Calculated properties

Within PBEsol, the (100) surface of SnGeSi (C2/m) (12.4 Å film, hydrogen-capped) is found to have a distance between the film's outermost nuclei other than H of 10.24 Å and a shortest distance between two atoms other than H of 2.355 Å.

Neutral v_Sn in half-Heusler SnPtTi (No. 216) (24-atom cell) was studied in r2SCAN, where its mean outward shift of the defect site's first shell of neighbours equals 0.005 Å and its largest shift of a host atom equals 0.025 Å.

Mn3ZnF8 (P2/m) was studied in LDA, where its hole mass (harmonic mean over directions) equals 3.283 m_e and its largest spin moment on one atom equals 4.879 μB.

Within PBE, the (100) surface of orthorhombic ScNbO4 (scandium niobate) (No. 31) (8.5 Å film) is found to have an ionization energy of 5.77 eV.

Within PBE+D3(BJ), neutral v_Al in orthorhombic AlGaAs2 (No. 26) (32-atom cell) (remark: doubtful) is found to have a net spin moment of the cell of 0.119 μB and a largest spin moment on one atom of 0.044 μB.

Neutral v_Ga in orthorhombic AlGa2As3 (No. 44) (30-atom cell, from the pure elements) was studied in BLYP (remark: doubtful: it includes the strain energy of another functional's geometry), where its formation energy equals 3.12 eV.

the rhombohedral GaInO3(0001) surface (No. 148) (19.1 Å film) was studied in HSE06@PBE, where its theoretical smallest direct gap equals 3.050 eV. In the lab, bulk GaInO3 (β-Ga2O3 type, C2/m) shows a band gap of 3.3 eV (approximate).

Within HSE06+D3(BJ), the monoclinic hafnium oxide(001) surface (13.2 Å film) is found to have a theoretical band gap of 5.32 eV. In the lab, bulk HfO2 (P21/c) shows a band gap of 5.9 eV.

Within PBE, monoclinic AlGaIn2AsN3 (No. 6) is found to have a volume of 16.1 Å³/atom.

cubic LiNa3F4 (No. 221) was studied in PET-OMat-S+D3(BJ) (machine-learned potential) (remark: doubtful: the cell and its end members may not have kept one structure), where its energy of mixing from LiF and NaF in the Fm-3m structure equals 56.04 meV/atom.

Within r2SCAN, the (11-20) surface of VSiC2 (P3m1) (4.7 Å film) is found to have a theoretical band gap of 0.00 eV.

Within PBEsol, cubic CdAgLi2 (No. 216) is found to have a density of states within about 0.2 eV of the Fermi level of 0.357 states/eV per atom, a mean Fermi velocity of 9.435 10⁵ m/s, a shear modulus (Hill average) of 13.33 GPa, a Young's modulus (Hill average) of 36.68 GPa, an elastic constant C11 of 52.84 GPa and an elastic constant C12 of 47.63 GPa.